Calculated properties

V2N (P42/mnm) | GFN1-xTB (tight binding) | atomic volume 10.5 Å³ per atom
AlTaO4 (C2/m), -3.6% biaxial strain in the (001) plane | DFT-PBEsol | atomic volume 11.2 Å³ per atom; vs experiment: unstrained AlTaO4 (C2/m): volume = 11.73 Å³/atom (diffraction)
orthorhombic BN (boron nitride) (Fmm2), under biaxial strain of +4.5% in the (010) plane | rev-vdW-DF2 | atomic volume 9.9 Å³ per atom; vs experiment: unstrained BN (F-43m): volume = 5.91 Å³/atom (diffraction)
monoclinic ordered GeS<sub>0.25</sub>Se<sub>0.75</sub> (Pm), under biaxial strain of +1.2% in the (001) plane | rev-vdW-DF2 | atomic volume 23.3 Å³ per atom
monoclinic ordered Sn<sub>0.125</sub>Ge<sub>0.875</sub>S (Cm) | rVV10 | atomic volume 22.7 Å³ per atom
trigonal ordered Ge<sub>0.875</sub>Sn<sub>0.125</sub> (P3m1), under biaxial strain of +1% in the (0001) plane | GFN1-xTB (tight binding) | atomic volume 25.5 Å³ per atom
orthorhombic ordered Ga<sub>0.5</sub>Al<sub>0.5</sub>N (Pmn2<sub>1</sub>) | RPBE | atomic volume 11.6 Å³ per atom
hexagonal MoReSe<sub>4</sub> (P-6m2), under 3 GPa | rev-vdW-DF2 | atomic volume 19.1 Å³ per atom
rhombohedral Mo<sub>2</sub>As<sub>2</sub>O (R-3m), uniaxial strain ∥ [0001]: +1.5% | DFT (r2SCAN) | atomic volume 20.2 Å³ per atom
monoclinic TiGe<sub>2</sub>O<sub>6</sub> (C2), under biaxial strain of +0.75% in the (001) plane | WC | atomic volume 14.6 Å³ per atom
trigonal Al<sub>2</sub>O<sub>3</sub> (aluminium oxide) (P3<sub>1</sub>21) | vdW-DF-C09 | atomic volume 11.9 Å³ per atom; vs experiment: Al2O3 (R-3c): volume = 8.53 Å³/atom (diffraction)
rock-salt titanium mononitride (Fm-3m) | DFT-PBE | atomic volume 9.6 Å³ per atom; vs experiment: volume = 9.51 Å³/atom (diffraction)
tetragonal SrLaGaO<sub>4</sub> (strontium lanthanum gallate) (I4mm), uniaxial strain ∥ [110]: +2% | PET-OMAD-S+D3(BJ) (machine-learned potential) | atomic volume 13.1 Å³ per atom
zinc-blende gallium(III) arsenide (F-43m), uniaxial strain ∥ [110]: -0.8% | PBE+D3(BJ) | atomic volume 23.1 Å³ per atom; vs experiment: unstrained GaAs (F-43m): volume = 22.59 Å³/atom (diffraction)
rhombohedral Sn<sub>3</sub>S<sub>2</sub>Se<sub>4</sub> (R3), under 2 GPa | PBE+D3(BJ) | atomic volume 23.3 Å³ per atom
rhombohedral MgZnGaAl<sub>3</sub>O<sub>8</sub> (R3m) | DFT-PBEsol | atomic volume 9.7 Å³ per atom
rhombohedral Co<sub>3</sub>RuSi<sub>4</sub> (R3) | DFT-PBE | atomic volume 11.6 Å³ per atom
monoclinic MgHg<sub>3</sub>Ge<sub>2</sub>Se<sub>8</sub> (C2), under biaxial strain of +0.8% in the (001) plane | PBEsol+D3(BJ) | atomic volume 25.2 Å³ per atom
InGaPSb (Pmm2) | DFT-PBE | atomic volume 28.4 Å³ per atom
monoclinic NaCrO<sub>2</sub> (sodium chromite) (C2/m) | MACE-MPA-0 (machine-learned potential) | atomic volume 10.9 Å³ per atom
monoclinic YLuSi<sub>2</sub>O<sub>7</sub> (C2/m), under biaxial strain of -1.5% in the (100) plane | PET-OMat-S (machine-learned potential) | atomic volume 12.8 Å³ per atom
VTiNbO6 (Cm), +3% biaxial strain in the (001) plane | MACE-MPA-0 (machine-learned potential) | atomic volume 12.4 Å³ per atom
MgZnO2 (R-3m), -1.5% uniaxial strain along [11-20] | DFT (LDA) | atomic volume 9.1 Å³ per atom
LiInPtSn (F-43m) | PET-MAD-S 1.6 (machine-learned potential) | atomic volume 18.0 Å³ per atom